DFT results

r2SCAN gives ScHfZn2 in #123 a volume of 18 Å³/atom.
r2SCAN predicts that SrZn in #63 has a volume of 31 Å³/atom.
r2SCAN gives Ba3Sr2Au in #71 a volume of 56 Å³/atom.
r2SCAN+rVV10 gives Ba3PtN in #11 a volume of 37 Å³/atom.
r2SCAN+U predicts that Rb3CoF6 in P-1 has a volume of 18 Å³/atom.
r2SCAN gives Ra3Yb2O5Te in #123 a volume of 22 Å³/atom.
r2SCAN+rVV10 predicts that Ba3PS in #11 has a volume of 41 Å³/atom.
r2SCAN gives La6N4Te in Cmcm a volume of 22 Å³/atom.
r2SCAN predicts that Sc3AuCN in #164 has a volume of 15 Å³/atom.
r2SCAN predicts that La2RuSi2 in #12 has a volume of 23 Å³/atom.
r2SCAN predicts that CsTlNpF6 in #149 has a volume of 25 Å³/atom.
r2SCAN+rVV10 predicts that CuPdS4 in P-1 has a volume of 19 Å³/atom.
r2SCAN predicts that La2RhAl4Ge2 in #139 has a volume of 21 Å³/atom.
r2SCAN predicts that La2CoGa2 in #2 has a volume of 24 Å³/atom.
As measured, ZrCl3 (C2/m) has a volume of 40.84 Å³/atom (diffraction). revPBE gives ZrCl3 (zirconium trichloride) in #193 (remark: it relaxed far from the starting structure) a volume of 47 Å³/atom.
r2SCAN+U+rVV10 gives Fr2CoCl6 in Fm-3m a volume of 30 Å³/atom.